## CrSbS₂ [#7]
r²SCAN+rVV10 results
volume: 20.2 Å3/atom

## C15 LaNi2 [Fd-3m]
r2SCAN meta-GGA results
volume: 16.3 Å3/atom
observed: volume = 16.56 Å³/atom (diffraction)

## Pd₃Mg [#59]
r2SCAN meta-GGA results
volume: 15.3 Å3/atom

## La6CoIrIn2 [I4/mmm]
r2SCAN meta-GGA results
volume: 32.3 Å3/atom